DFT results

Calculations on a neutral Sr-on-Sn antisite in SrSnO3 (Imma) (30-atom cell, from the pure elements) with SevenNet-0 (machine-learned potential) yield a formation energy of 2.29 eV.

With HSE06@PBE, we obtain for an ultrathin sheet of HfSn₃Se₆S₂ an ionization potential (IP) of 6.57 eV.

Calculations on ordered Hf₀.₂₅Ti₀.₇₅O₂ (Pm) with DFT-PBE yield an a of 6.092 Å, a unit cell dimension b of 3.836 Å and a cell length c of 9.203 Å.

Calculations on the (010) surface of CoB (Cmcm) (7.1 Å film) with DFT-PBEsol yield an electron work function of 5.16 eV.

Calculations on B substituting for N (next to 6 Nb) in TaNb3N4 (P-6m2) (1 in 16) with DFT-PBEsol (remark: doubtful) yield a DOS within ~0.4 eV of EF of 0.235 states/eV per atom.

Calculations on ordered CsCd₀.₅Hg₀.₅Br₃ (Fm-3m) with DFT-PBEsol (remark: doubtful: the cell and its end members may not have kept one structure) yield a mixing energy relative to CsCdBr₃ and CsHgBr₃ in the Pm-3m structure of 5.030 meV atom⁻¹.

Calculations on the (100) face of Li₃PS₄ (I-42m) (14.0 Å film) with DFT-PBE yield an E_vac − E_CBM of 3.80 eV.

Calculations on an ultrathin sheet of Bi₃SbS₆ with DFT-PBEsol (remark: doubtful) yield an ionization potential (IP) of 6.14 eV.

Calculations on substitutional Se on the I site in a sheet of ordered SbSBr₀.₅I₀.₅ (25% Se) with HSEsol (remark: doubtful) yield an E_vac − E_CBM of 5.63 eV.

Calculations on ordered PdGe₀.₅Si₀.₅ (Pmn2₁) with DFT-PBEsol yield a DOS within ~0.2 eV of EF of 0.268 states/eV per atom.

Calculations on NaBiTiSnO₆ (R3) with DFT-PBEsol yield a volume of 12.2 Å³/atom.

With PBEsol+D3(BJ), we obtain for the (001) face of rutile GeO₂ (P4₂/mnm) (5.8 Å film) an E_vac − E_CBM of 5.73 eV.

Experimentally, HfCl4 (P2/c) has a volume of 27.35 Å³/atom (diffraction). With MACE-MPA-0+D3(BJ) (machine-learned potential), we obtain for HfCl₄ (P2/c) a volume of 27.8 Å³/atom.

With PBE+D3(BJ), we obtain for a sheet of WAsBr (Pm) (2 layers) a DOS within ~0.2 eV of EF of 0.442 states/eV per atom.

With DFT-PBEsol, we obtain for the (11-20) face of ordered In₀.₅Al₀.₅As₀.₅Sb₀.₅ (P3m1) (4.3 Å film) (remark: doubtful: it includes the strain energy of another functional's geometry) a surface energy σ of 0.40 J/m².

Calculations on ordered SrHf₀.₅Zr₀.₅O₃ (P4/mcc) with DFT-PBEsol yield an a of 5.726 Å, a cell length c of 8.290 Å, a ρ of 6.609 g cm⁻³, a nearest-neighbor distance averaged over all atoms of 2.174 Å and an average distance between Hf and its 6 nearest neighbours of 2.068 Å.

Calculations on a neutral S antisite on the Se site in a sheet of ordered GaSe₀.₅S₀.₅ (32-atom cell, from the pure elements) with MACE-MPA-0 (machine-learned potential) yield a formation energy of -0.11 eV.

Calculations on substitutional Ge on the As site in CuAu-ordered Ga₀.₅Al₀.₅As (P-4m2) (1 in 16) with PET-OMat-S (machine-learned potential) yield a substitution energy of 1.25 eV.

With DFT-r2SCAN, we obtain for Ni₄TiSi₃ (R3) an a of 6.120 Å, a cell length c of 8.705 Å, a ρ of 6.474 g cm⁻³, a nearest-neighbor distance averaged over all atoms of 2.365 Å and an average distance between Ti and its 7 nearest neighbours of 2.547 Å.

Calculations on SnSSe (P-3m1) with PBE0@PBE yield a calculated minimum direct band gap of 2.526 eV.

With DFT-r2SCAN, we obtain for an ultrathin sheet of ordered In₀.₅Ga₀.₅Se (Cm) (1 layer) a hole eff. mass (directional harmonic avg.) of 3.748 mₑ.

In experiments on Co (Fm-3m), the volume is 11.17 Å³/atom (diffraction). Calculations on Co (Fm-3m) with DFT-PBEsol yield a volume of 10.4 Å³/atom.

With DFT-r2SCAN, we obtain for SiS₂O₆ (P2₁/c) (remark: doubtful) a hole eff. mass (directional harmonic avg.) of 4.150 mₑ.

With DFT (LDA), we obtain for the (010) surface of TaNbB2 (Amm2) (6.5 Å film) a DOS within ~0.2 eV of EF of 0.669 states/eV per atom.

Calculations on the (11-20) face of GaAl₃As₃Bi (R3m) (10.3 Å film) with DFT-PBEsol yield a surface energy σ of 0.58 J/m².

With DFT-PBEsol, we obtain for the (100) surface of NbMo (Cmmm) (6.5 Å film) an electron work function of 3.58 eV.

With DFT-PBE, we obtain for Y2Sc3AlIn2N8 (Pmm2) a calculated band-gap energy of 0.93 eV.

With HSE03, we obtain for an ultrathin sheet of GeSb₂Se₂Te₂ (R3m) (1 layer) (remark: doubtful) an E_vac − E_CBM of 5.37 eV.

Calculations on the (010) face of TaWMo₂Si₈ (Cmm2) (3.9 Å film) with PET-OMat-S (machine-learned potential) yield a surface energy σ of 2.14 J/m².

With DFT-PBEsol, we obtain for Pb₂CGe (R3m) an a of 3.292 Å, a cell length c of 27.10 Å, a ρ of 9.776 g cm⁻³, a nearest-neighbor distance averaged over all atoms of 2.317 Å and a smallest interatomic separation of 1.978 Å.

Calculations on an ultrathin sheet of ordered W₀.₅Mo₀.₅SSe (Pm) (1 layer) with DFT (LDA) (remark: doubtful) yield an electron effective mass of 0.49 mₑ.

With r2SCAN+rVV10, we obtain for TaZrTeS3 (Pm) (remark: doubtful: it includes the strain energy of another functional's geometry) a mixing energy relative to TaZrS₄ and TaZrTe₄ in the P2/m structure of 12.62 meV atom⁻¹.